Computed values

## Lu3CuSnSe7 (P63)
MACE-MPA-0 (machine-learned potential) results
remark: doubtful
bulk modulus: 52 GPa

## Hg4Zn4SeSTe6 (P1), +1.2% biaxial strain in the (001) plane
PET-OMat-S (machine-learned potential) results
atomic volume: 31.5 Å³/atom

## Ba2TiTaO6 (Fm-3m)
WC results
DOS within ~0.2 eV of EF: 0.212 states/eV per atom

## Hf2InN (P63/mmc, #194)
mBEEF results
E_form: -1.10 eV per atom

## TaTiSi4 (P2/c), +1.5% biaxial strain in the (100) plane, other dimensions held
HSE results
DOS within ~0.4 eV of EF: 0.236 states/eV per atom
energy relative to the unstrained structure: 8.176 meV atom⁻¹
⟨σ∥⟩ (tension positive): 5.957 GPa

## MnTa3B4 (Pmm2, #25), keeping the TiTa3B4 lattice
r²SCAN results
average nearest-neighbour interatomic distance: 2.118 Å
average distance from the Mn site to its 7 nearest neighbors: 2.375 Å

## VCrP (P-62m, #189)
MACE-MPA-0 (machine-learned potential) results
lowest Γ-point phonon frequency excluding acoustic modes (imaginary reported as negative): 121.5 cm⁻¹

## InAl5As4P2 (P3m1, #156), under 6 GPa
GGA-PBEsol results
atomic volume: 21.3 Å³/atom

## carbon dioxide (P42/mnm, #136)
r2SCAN+rVV10 results
remark: without LO-TO splitting
highest phonon wavenumber at q = 0 (without LO–TO splitting): 2365 cm⁻¹
measured: CO2 (alpha-CO2 (cubic), Pa-3): highest zone-centre phonon = 2344 cm⁻¹ (film, 65 K, infrared transmission spectroscopy)

## Co2B3 (P63/mmc, #194)
GGA-PBEsol results
bulk modulus: 282 GPa

## Sn2HfF8 (C2/m, #12)
SCAN+rVV10 results
remark: doubtful: it relaxed to a cell whose proportions differ from the given one's by over 8%
E_form: -3.16 eV per atom

## melanothallite (Cu2OCl2)
GGA-PBEsol results
atomic volume: 17.6 Å³/atom
measured: volume = 17.38 Å³/atom (diffraction)

## TaPtNi2 (P4/mmm, #123)
r²SCAN results
calculated bandgap energy: 0.00 eV

## Sr2Se3 (P-1, #2)
HSE results
remark: without LO-TO splitting
highest phonon wavenumber at q = 0 (without LO–TO splitting): 165 cm⁻¹

## copper germanium sulfide (Imm2, #44), under 5 GPa
GGA-PBEsol results
atomic volume: 17.2 Å³/atom

## V4N (Pm-3m, #221), biaxial ε∥ = +0.5%, (110) plane
r²SCAN results
atomic volume: 11.9 Å³/atom

## Hf2NbB6 (P6/mmm)
HSEsol results
calculated bandgap energy: 0.00 eV

## carbon diselenide (Pbcn, #60), under 2 GPa
rVV10 results
calculated Eg^dir: 1.521 eV

## GaB2N2As (Fmm2, #42)
HSE results
me*: 0.34 m_0

## SbS (P63mc, #186)
HSE06+D3(BJ) results
remark: doubtful
DOS within ~0.2 eV of EF: 0.598 states/eV per atom
average electron speed at the Fermi level: 6.124 10⁵ m/s

## C30H36Br2N2O4 (P-1), at 0.5 GPa
HSE06+D3(BJ) results
me*: 3.43 m_0

## Ag2CdSiS2Se2 (C2), +1.6% uniaxial strain along [010], other dimensions held
B3LYP results
calculated Eg^dir: 2.090 eV

## LiTePSe (R3m, #160)
DFT-LDA results
remark: doubtful: the gap is so narrow that the bands may be inverted
hole effective mass mh* harmonically averaged over directions: 0.061 m_0

## Pd6Cd (R-3, #148)
r²SCAN results
crystallographic density Dx: 11.43 g/cm3
average nearest-neighbour interatomic distance: 2.689 Å
lattice parameter a: 11.74 Å
cell parameter along the c axis: 2.740 Å
average distance from the Cd site to its 8 nearest neighbors: 2.765 Å

## Y2ZnSnO6 (C2/m), at 7.5 GPa
r²SCAN results
longest Y–X distance (X = first-shell neighbor): 2.296 Å
dilatation ΔV/V: -4.721 %

## Nb6MnIn (Pm-3)
rMS-RPBEl results
DOS within ~0.2 eV of EF: 0.650 states/eV per atom

## Na2AgCl (Cmcm, #63)
DFT-LDA results
remark: doubtful: it relaxed to a cell whose proportions differ from the given one's by over 8%
calculated bandgap energy: 0.00 eV

## tin(IV) sulfide (P-6m2, #187)
PET-OMat-S+D3(BJ) (machine-learned potential) results
atomic volume: 25.1 Å³/atom

## Ru2Ni6Si3Ge (Pm, #6), biaxial ε∥ = +1%, (100) plane
r²SCAN results
atomic volume: 11.8 Å³/atom

## Hf3Mn2Ag (P4/mmm, #123)
r2SCAN+rVV10 results
atomic volume: 16.8 Å³/atom

## C4H12I4N2 (P-1, #2)
DFT-LDA results
calculated bandgap energy: 1.83 eV

## Ga5P3As2 (C2, #5), biaxial ε∥ = -1%, (010) plane
DFT-LDA results
calculated bandgap energy: 1.18 eV
measured: unstrained GaAs0.4P0.6 (alloy, F-43m): band gap = 2.1 eV (300 K)